{"formula": "KLiNbO6Ta", "sg": "R3", "xc": "SevenNet-0 (machine-learned potential)", "elastic tensor component C11 [GPa]": 111.2, "elastic tensor component C12 [GPa]": 63.99, "elastic tensor component C13 [GPa]": 40.00, "elastic tensor component C33 [GPa]": 189.0, "elastic tensor component C44 [GPa]": -143.6, "highest Gamma-point phonon wavenumber of the calculated cell [cm^-1]": 897.5}
{"formula": "fluorite CdF2", "sg": "Fm-3m", "case": "(111) surface, 9.5 Å film", "xc": "DFT (PBEsol)", "ionization potential [eV]": 8.25, "observed": "CdF2 (Fm-3m): ionisation energy = 11.7 eV (photoemission threshold, Ar-sputtered and annealed surface, UPS)"}
{"formula": "zinc-blende ZnS", "sg": "F-43m", "case": "(110) surface, 15.2 Å film", "xc": "hybrid DFT (HSE06)", "CBM depth below vacuum [eV]": 3.15, "observed": "electron affinity = 3.8 eV ((110) face, photoemission ionisation energy minus band gap)"}
{"formula": "rock salt lead(II) telluride", "xc": "revPBE", "computed energy gap [eV]": 0.74, "observed": "band gap = 0.31 eV (rock salt, 300 K)"}
{"formula": "gamma-InSe", "sg": "R3m", "xc": "PBE+D3(BJ)", "reciprocal of the direction-averaged inverse hole effective mass [mₑ]": 0.104, "observed": "hole mass = 0.73 m_e (3-layer polytype, in the basal plane, photoluminescence of acceptor levels)"}
{"formula": "ordered Mg0.5Zn0.5Cl2", "sg": "P2/m", "case": "neutral vacant Cl site (VCl) (next to 1 Mg and 2 Zn), 24-atom cell, chemical potentials of the pure elements", "xc": "PBE+D3(BJ)", "formation energy E_f [eV]": 4.01}
{"formula": "GaS", "sg": "R-3m", "case": "sheet, 2 layers", "xc": "PBEsol+D3", "computed energy gap [eV]": 2.00, "observed": "GaS (3-layer polytype, R-3m): band gap = 2.55 eV (film, room-temperature photoluminescence)"}
{"formula": "AsFeSb", "sg": "Pmn2_1", "xc": "DFT (PBE)", "formation enthalpy [eV atom⁻¹]": -0.09}
{"formula": "BiAsO4", "sg": "I41/a", "xc": "HSE06@PBE", "computed minimum direct band gap [eV]": 4.247}
{"formula": "LiNaNbPS6", "sg": "R3", "xc": "DFT (PBEsol)", "reciprocal of the direction-averaged inverse hole effective mass [mₑ]": 1.279}
{"formula": "C3PbSi3Sn", "case": "neutral Sn-on-Pb antisite (SnPb) in a sheet, supercell size: 32 atoms", "xc": "DFT (PBEsol)", "remark": "doubtful", "work function Φ [eV]": 4.21}
{"formula": "tetradymite-type Sb2SeTe2", "sg": "R-3m", "case": "two-dimensional crystal, 3 monolayers", "xc": "HSEsol", "ionization potential [eV]": 4.87}
{"formula": "GaAlAs2", "sg": "Pmn21", "xc": "SCAN", "remark": "doubtful: it includes the strain energy of another functional's geometry", "formation enthalpy [eV atom⁻¹]": -0.48}
{"formula": "Bi2Se3 (bismuth(III) selenide)", "sg": "Pnma", "case": "(100) surface plane, 5.8 Å slab", "xc": "PBEsol+D3", "CBM depth below vacuum [eV]": 4.46}
{"formula": "ordered In0.5Ga0.5N (11-20) surface", "sg": "P3m1", "case": "10.1 Å slab", "xc": "r2SCAN+D4", "computed minimum direct band gap [eV]": 1.048, "observed": "In0.5Ga0.5N (alloy, wurtzite, P63mc): band gap = 1.75 eV (film, 295 K, optical absorption)"}
{"formula": "ordered Mg0.5Zn0.5O", "sg": "R-3m", "case": "neutral vacant Mg site (VMg), 28-atom cell, chemical potentials of the pure elements", "xc": "PET-OMat-S (machine-learned potential)", "formation energy E_f [eV]": 6.89}